First-principles data

Crystal, Symmetry, Case, Theory, Remark, Mean atomic volume [Å³ per atom], experimental value
NbWSe₄ (niobium tungsten selenide), P-3m1, -2.4% biaxial strain in the (0001) plane, r²SCAN+D3(BJ), -, 20, -
wurtzite GaSb, P63mc, -, PET-OMat-S (machine-learned potential), -, 30, -
HfWO₅ (hafnium tungsten oxide), I4mm, -, r²SCAN+rVV10, -, 19, -
Ge7Si, P3m1, -, PET-OMat-S (machine-learned potential), -, 23, -
FeSe, P4/nmm, +3% uniaxial strain along [110], DFT-LDA, doubtful, 17, "unstrained FeSe (P4/nmm): volume 19.68 Å³/atom (293 K, diffraction)"
VZrSiGe, Pmm2, -, DFT (PBEsol), -, 16, -
InZr₂C MAX phase, P6₃/mmc, +1.5% biaxial strain in the (0001) plane, DFT-LDA, -, 18, -
Hf-Cr-In compound Hf₅CrIn₂, I4/mcm, -, DFT (PBE), -, 21, -